Simulation summary

We ran HSE06+D3 on Bi4Te [P-3m1] and found that its formation energy from the elements is -0.09 eV atom⁻¹.
When Mg2InAsN4 [Pmn21] is calculated with Boltzmann equation in the hybrid HSE06, the relative coherence contribution to the lattice thermal conductivity at 300 K (BTE, HSE06) is 0.40 %, the ratio of κL along the most conductive direction to that along the least conductive at 300 K (Boltzmann transport, HSE06) is 1.33, the LTC in the most thermally resistive direction at 300 K from the phonon Boltzmann equation at the HSE06 level is 32.47 W m-1 K-1, the mean phonon Γ/ω (HSE06, 300 K) is 0.5 % and the average lattice thermal conductivity at 300 K from the Boltzmann transport equation (HSE06) is 39.39 W m-1 K-1.
We ran r2SCAN, for one domain at 0 K on CdBeSe2 [Pna21] and found that its magnitude of d33 along [001] is 1.7 pC/N.
We ran DFT (r2SCAN) on rock-salt ThC [Fm-3m] and found that its density is 10.49 g/cm³, its energy of cohesion is 7.18 eV atom⁻¹ and its density of states at the Fermi level is 0.387 per eV per atom. Measurements on it find a density of 10.67 g/cm³ (NaCl type, x-ray) and a cohesive energy of 7.35 eV per atom (cubic, atomization energy from thermochemical data at 298 K).
When NbTeSe [P3m1] is calculated with DFT (r2SCAN), the bandwidth of hyperbolic dispersion is 0.00 eV, the metric chroma (C*) is 4, the color coordinate L* is 67, the a* (redness/greenness) is -1, the CIE 1976 colour parameter b* is -4 and the plasma energy (minimum over polarisation directions) is 0.39 eV.
When Ta2ReB2 [P4/mbm] is calculated with DFT (r2SCAN), the bulk modulus B0 is 321 GPa.
We ran r2SCAN+rVV10 on orthorhombic distrontium silicide and found that its bulk modulus B0 is 32 GPa.
We ran r2SCAN+U on orthorhombic gallium iron oxide(010) surface and found that its ionization potential (IP) is 6.80 eV.
We ran hybrid DFT (HSE06) on CuNi2TeO6 [P1] and found that its thermal-conductivity-weighted median phonon mean free path at 300 K from HSE06 BTE calculations is 45.6 nm and its four-phonon scattering fraction for heat-carrying phonons at 300 K (BTE, HSE06) is 6.7 %.
We ran phonons at Γ and the response to a field (r2SCAN+U) on Cu2Cd3(AsO4)4 [P1] and found that its static dielectric constant used in AMSET is 8.6 and its effective polar optical phonon energy is 35 meV.
When LBGO stillwellite [P31] is calculated with DFT (r2SCAN), the atomic volume is 12.2 Å3/atom. Experimentally, it has a volume of 12.23 Å³/atom (diffraction).
We ran AMSET in r2SCAN with spin-orbit coupling on BaZnO2 [P3121] (temperature: 300, carriers: electrons, doping: 19) and found that its AMSET-calculated electron mobility μe at 300 K is 48 cm² V⁻¹ s⁻¹, its Seebeck coefficient calculated with AMSET at 300 K and an electron concentration of 10¹⁹ cm⁻³ is -158 μV/K and its (S²σ)_max (n-type, T = 300 K, AMSET) is 3.7 μW/(cm K²).
We ran r2SCAN+U on Ni3O2(BO3) [Pbam] and found that its shear modulus G is 76 GPa and its Young's modulus is 200 GPa.
When CsNiI3 [P63/mmc] is calculated with DFT (r2SCAN), the magnetic moment is 0.00 μB per atom.
We ran r2SCAN with the coupling to phonons on Nb3GaC2 [P63/mmc] and found that its γ (r2SCAN, with SOC correction if any) is 6.64 mJ/(mol K²).
When Sc5Ga2Sb2 [Cmce] is calculated with DFT (r2SCAN) (remark: the magnetic order is undecided), the magnetic moment is 0.10 μB per atom.
When Mg2Ag5 [C2/c] is calculated with DFT (r2SCAN), the atomic volume is 17.6 Å3/atom.
We ran r2SCAN+rVV10 on Zn3Al2SeS5 [R3] and found that its density is 3.53 g/cm³, its E_compound − E_competing phases is 41 meV/atom and its energy of cohesion is 3.85 eV atom⁻¹.
We ran DFT (r2SCAN) on orthorhombic Y2W3O12 [Pbcn] and found that its shear modulus G is 17 GPa and its Young's modulus is 44 GPa.
When Al5As3Se2S [Pmm2] is calculated with hybrid DFT (HSE06), the formation energy from the elements is -0.81 eV atom⁻¹.
When V4Zn5(110) surface [I4/mmm] is calculated with DFT (r2SCAN), the γ_surf is 1.66 J/m^2.
When Ta3Ni7(-111) surface [P-1] (nonmagnetic calculation) is calculated with r2SCAN+rVV10, the γ_surf is 3.12 J/m^2.
We ran DFT (r2SCAN) on Ta5GaSn2(101) surface [I4/mcm] and found that its electron work function is 4.37 eV.
When zinc-blende CdTe [F-43m] (temperature: 300) is calculated with Boltzmann equation in r2SCAN, the directionally averaged lattice contribution to the thermal conductivity at 300 K (DFT, r2SCAN) is 6.14 W m-1 K-1, the 300 K lattice thermal conductivity (LTC) in the lowest-κ direction from r2SCAN Boltzmann transport calculations is 6.14 W m-1 K-1, the ratio of largest to smallest principal lattice thermal conductivity at 300 K from the phonon Boltzmann equation at the r²SCAN level is 1.00, the average phonon broadening relative to mode frequency at 300 K from the BTE with the r2SCAN functional is 2.70 % and the fraction of the phonon thermal conductivity carried by interband tunneling at 300 K (r2SCAN BTE) is 1.78 %. In experiments on CdTe (F-43m), the thermal conductivity is 0.06 W/(cm K) (zincblende).